When Ta<sub>2</sub>Mo (space group P4/mmm) is calculated with DFT (PBEsol), the ρ<sub>ph</sub>(300 K) in the ab plane is 9.187 μΩ cm, the phonon-limited resistivity along the c axis at 300 K is 16.90 μΩ cm, the dimensionless electron–phonon coupling λ<sub>el</sub>-ph is 0.540 and the mean free path l<sub>e</sub> of conduction electrons at 300 K is 7.115 nm. We ran HSE06 hybrid DFT on Y<sub>2</sub>CuZnAs<sub>2</sub>O<sub>2</sub> (space group P-4m2) (+1.6% (110) biaxial strain) and found that its lowest Γ-point phonon frequency excluding acoustic modes (imaginary reported as negative) is 45.36 cm⁻¹. When SnSTe (space group C2/m) (-0.8% (100) biaxial strain) is calculated with DFT-LDA, the DOS near E<sub>F</sub> (about ±0.2 eV) is 0.238 states/eV per atom, the strain-induced change in total energy is 0.928 meV/atom and the avg. in-plane stress (+ = tension) is -0.738 GPa. When LiPd<sub>2</sub>Sn (space group Fm-3m) is calculated with LAK, the volume per atom is 16.8 Å^3/atom. Measurements on LiPd2Sn (Fm-3m) find a volume of 15.36 Å³/atom (diffraction). We ran r2SCAN+rVV10 on Ti<sub>6</sub>W<sub>3</sub>Ni<sub>2</sub>Pd (space group Immm) and found that its formation energy is -0.20 eV atom⁻¹. We ran DFT (PBEsol) on CaCrMnP<sub>2</sub> (space group I-4m2) and found that its a-axis lattice constant is 3.824 Å, its cell length c is 10.06 Å, its D<sub>calc</sub> is 4.718 g/cm³ and its nearest-neighbor distance averaged over all atoms is 2.419 Å. We ran DFT (PBEsol) on SnGe<sub>4</sub>Se<sub>4</sub>Te (space group R3m) (-0.75% (0001) biaxial strain) (remark: without LO-TO splitting) and found that its highest optical phonon frequency at Γ is 192 cm⁻¹. We ran r2SCAN meta-GGA on Au<sub>2</sub>Al<sub>2</sub>Se<sub>3</sub>Te (space group C2) and found that its mean Au-site bond distance (CN = 4) is 2.718 Å. We ran r2SCAN meta-GGA on Hf<sub>2</sub>MoCu (space group P4/mmm) (cell parameters taken from Hf<sub>2</sub>MoPt) and found that its DOS near E<sub>F</sub> (about ±0.2 eV) is 0.866 states/eV per atom, its mean Fermi speed is 4.121 10⁵ m/s, its direction-averaged Drude plasma frequency is 5.125 eV, its bare in-plane plasma frequency ω<sub>p</sub>,ab is 5.160 eV, its intraband plasma frequency ω<sub>p</sub> (E ∥ c) is 5.054 eV and its direction-averaged resistivity scaling figure of merit (ρ<sub>0λ</sub>) is 8.831 10⁻¹⁶ Ω m². When LuCo4Au (space group F-43m) is calculated with DFT (PBEsol) (remark: without LO-TO splitting), the highest optical phonon frequency at Γ is 298 cm⁻¹. We ran r2SCAN+SOC on SrLaAg<sub>2</sub>Pb<sub>2</sub> (space group P-3m1) and found that its formation energy is -0.56 eV atom⁻¹. When GeSi<sub>5</sub> (space group Imm2) (+3% uniaxial deformation along [001]) is calculated with MACE-MPA-0 (machine-learned potential), the strain-induced change in total energy is 5.039 meV/atom and the uniaxial normal stress (compression negative) is 2.697 GPa.